DFT results

Co3NiSi2 (space group P-4m2) by r2SCAN → cell volume per atom 11.9 A^3/atom
Hg4STe3 (space group R3m) by PBEsol → cell volume per atom 32.1 A^3/atom
arsenopyrite-type iridium dinitride, biaxial ε∥ = -1.2%, (010) plane by HSE06 → cell volume per atom 8.8 A^3/atom
rhombohedral AlInN2 (space group R-3m), biaxial ε∥ = +0.8%, (11-20) plane by r2SCAN → cell volume per atom 10.6 A^3/atom
CaYIr2Rh2 (space group Imm2) by r2SCAN → cell volume per atom 17.7 A^3/atom
orthorhombic HfCuBiS4 (space group Imma) by r2SCAN → cell volume per atom 22.1 A^3/atom
Mg2Al2S3Te2 (space group P-3m1), -0.8% biaxial strain in the (0001) plane by HSE06+D3 → cell volume per atom 23.6 A^3/atom
Al2PtPd (space group P4/mmm) by SCAN → cell volume per atom 13.9 A^3/atom
tetragonal GeSi3C4 (space group P-4m2) by GFN1-xTB (tight binding) → cell volume per atom 11.5 A^3/atom
rhombohedral Ba4OSe3 (space group R-3m) by LDA → cell volume per atom 29.9 A^3/atom
Sc3Tl2InTe6 (space group C2/m) by BEEF-vdW → cell volume per atom 32.9 A^3/atom
tetragonal TiYSi (space group P4/nmm) by r2SCAN → cell volume per atom 20.6 A^3/atom
MgCd2HgS2Se2 (space group Pm) by PET-OMAD-S (machine-learned potential) → cell volume per atom 26.0 A^3/atom
tetragonal Hg5S3Te2 (space group I-4m2) by PBEsol → cell volume per atom 28.8 A^3/atom
rhombohedral W3V2Ta2 (space group R-3m) by vdW-DF3-opt2 → cell volume per atom 15.5 A^3/atom
monoclinic Bi2RbCsF8 (space group C2) by LDA → cell volume per atom 18.2 A^3/atom
TiNb2CN2 (space group P-3m1) by OFR2 → cell volume per atom 10.4 A^3/atom
corundum divanadium trioxide, biaxial ε∥ = -1%, (11-20) plane by HSE06 (remark: doubtful: it relaxed to a cell whose proportions differ from the given one's by over 8%) → cell volume per atom 10.0 A^3/atom [experiment: unstrained V2O3 (R-3c): volume = 9.91 Å³/atom (diffraction)]
tetragonal AlAu2Mg (space group P4/mmm) by r2SCAN+SOC → cell volume per atom 16.5 A^3/atom
Sc2ZnAl (space group P4/mmm), +2% biaxial strain in the (110) plane by SG4 → cell volume per atom 19.1 A^3/atom
monoclinic NbHfSi2O7 (space group C2) by AM05 → cell volume per atom 11.7 A^3/atom
YInSe2 (space group R-3m) by WC → cell volume per atom 27.1 A^3/atom
tetragonal Cu4Au5 (space group I4/mmm) by SG4 → cell volume per atom 14.6 A^3/atom
monoclinic Au2P2Se3S (space group Cm) by r2SCAN+D3(BJ) → cell volume per atom 23.8 A^3/atom
rhombohedral Zn3HgSe2Te2 (space group R3m), uniaxially strained by +1% along [1-100] by Stillinger-Weber (force field) → cell volume per atom 26.7 A^3/atom
rhombohedral Zn3CdO4 (space group R3m), biaxial ε∥ = -2.4%, (11-20) plane by r2SCAN+D3(BJ)-ATM → cell volume per atom 12.4 A^3/atom
Ba3CaBiTe2Br (space group Immm) by r2SCAN → cell volume per atom 41.1 A^3/atom
stannite InCuZn2S4 by r2SCAN-L → cell volume per atom 20.5 A^3/atom
Cs2NaYCl6 (space group Fm-3m) by HSE06 → cell volume per atom 31.8 A^3/atom [experiment: volume = 30.97 Å³/atom (diffraction)]
MgCdIn4O8 (space group F-43m) by r2SCAN+rVV10 → cell volume per atom 13.3 A^3/atom
tetragonal CrZrN (space group P4/nmm) by HSE06 → cell volume per atom 12.0 A^3/atom
Ti2ZnGe (space group P4/mmm) by r2SCAN+rVV10 → cell volume per atom 15.0 A^3/atom